| Compound | Symmetry | Case | Functional | Remark | Calculated smallest direct gap [eV] | experiment |
|---|---|---|---|---|---|---|
| zinc-blende MgSe | F4̄3m | (110) slab, 6.3-Å-thick slab | HSE06@PBE | - | 3.670 | bulk MgSe (zincblende, F-43m): band gap = 4.0 eV |
| rhombohedral BaHgO₂ | R3̄m | (112̄0) slab, 4.2-Å-thick slab | PBE0@PBE | - | 5.040 | - |
| GaAlN2 | P3m1 | (11-20) surface, 9.5 Å film | HSE06@PBE | - | 3.489 | - |
| CdZnSeTe | P3m1 | (11-20) surface, 8.6 Å film | DFT (PBEsol) | - | 1.683 | - |
| orthorhombic Sc₂InN₃ | Immm | - | hybrid DFT (HSE06) | - | 2.885 | - |
| monoclinic GeSi₂ | C2/m | (100) slab, 11.7 Å slab, dangling bonds saturated with H | PBE0@PBE | - | 2.281 | - |
| rock-salt PbSe | Fm-3m | (001) surface, 9.2 Å film | WC | - | 0.679 | bulk PbSe (rocksalt, Fm-3m): smallest direct gap = 0.29 eV (300 K) |
| hexagonal diamond Si | P6₃/mmc | (101̄0) slab, 10.0 Å slab, dangling bonds saturated with H | revTPSS | - | 0.795 | bulk Si (Fd-3m): smallest direct gap = 3.38 eV (298 K, approximate, transition at zone centre, electromodulation reflectance) |
| tetragonal CdSiBi₂ | I4̄2d | (110) slab, 11.5-Å-thick slab | DFT (r2SCAN) | - | 0.472 | - |
| monoclinic Pb₃Sn₂S₅ | C2/m | (010) slab, 8.4-Å-thick slab | hybrid DFT (HSE06) | - | 1.778 | - |
| zinc-blende GaN | - | (110) slab, 11.1-Å-thick slab | PBEsol+D3(BJ) | - | 1.683 | bulk GaN (zincblende, F-43m): band gap = 3.3 eV (0 K) |
| M'-YTaO₄ | - | (010) slab, 16.6-Å-thick slab | HSE06@PBE | - | 6.141 | bulk YTaO4 (C2/c): optical gap = 5.0 eV (single crystal, absorption edge from Tauc plots of polarized transmittance) |
| monoclinic GeTi₂O₆ | C2 | (001) slab, 17.8-Å-thick slab | DFT (PBEsol) | - | 3.436 | - |
| rhombohedral Sc₂F₃Br₃ | R3 | - | DFT (LDA) | - | 3.017 | - |
| orthorhombic HfSnO₄ | Cmmm | (010) slab, 10.2-Å-thick slab | DFT (PBE) | - | 1.310 | - |
| monoclinic ordered MoS₁.₅Se₀.₅ | Cm | - | HSE06@PBE | - | 1.986 | - |
| Na4OBr2 | I4/mmm | - | HSE06@PBE | - | 3.808 | - |
| hexagonal BiTeCl | P6₃mc | free-standing 2D crystal, 2 layers thick | HSE06@PBE | - | 1.768 | BiTeCl (P63mc): band gap = 0.77 eV (an absorption edge that doping may raise slightly, at 5 K, by infrared transmission, on thin flakes) |
| SnPbS₂ | - | (110)-cut slab, thickness ≈ 12 Å, indexed as {100} in the underlying cubic cell, Mg substituted for the outermost Pb | HSE06@PBE | - | 1.540 | - |
| InGaS2 | P-3m1 | sheet, 3 layers | PBEsol+D3 | - | 1.397 | - |
| monoclinic Sb₂SSeTe | P2₁/m | (010) slab, 4.1-Å-thick slab | DFT (PBEsol) | - | 1.715 | - |
| tetragonal SrTiO3 | I4/mcm | (100) surface, 8.2 Å film | hybrid DFT (HSE06) | - | 4.016 | bulk SrTiO3 (perovskite, I4/mcm): band gap = 3.26 eV (single crystal, 3 K, optical absorption) |
| rhombohedral B₂NP | R3m | (112̄0) slab, 8.7-Å-thick slab | hybrid DFT (HSE06) | - | 1.850 | - |
| trigonal Al₂NP | P3m1 | (112̄0) slab, 3.5-Å-thick slab | DFT (PBE) | doubtful | 2.732 | - |
| 2H-SnS₂ | P3̄m1 | free-standing 2D crystal, 4 layers thick | optB88-vdW | - | 1.486 | bulk SnS2 (CdI2 type (C6), P-3m1): smallest direct gap = 2.88 eV (direct transition, optical absorption) |
| Y3In2N5 | R-3m | (11-20) surface, 5.2 Å film | hybrid DFT (HSE06) | - | 0.775 | - |
| monoclinic ordered BiSbS₁.₅Te₁.₅ | Cm | - | hybrid DFT (HSE06) | - | 0.392 | - |
| monoclinic ordered Ga₀.₈Al₀.₂As | Cm | (112̄0) slab, 8.1-Å-thick slab | DFT (r2SCAN) | - | 1.746 | Ga0.8Al0.2As (alloy, F-43m): band gap = 1.7 eV (film, host layers of quantum well solar cell) |
| monoclinic ordered Ga₀.₅Al₁.₅S₃ | Cm | (010) slab, 7.2-Å-thick slab | HSE06@PBE | - | 2.576 | - |
| monoclinic Na₃In₂CoO₆ | C2/m | - | hybrid DFT (HSE06) | - | 4.299 | - |
| Ge-I | - | (001) slab, 4.3 Å slab, dangling bonds saturated with H | DFT (PBE) | - | 2.044 | - |
| rock-salt KF | - | (001) slab, 13.5-Å-thick slab | PBE+D3 | - | 5.292 | bulk KF (rock-salt, Fm-3m): band gap = 11.0 eV (approximate) |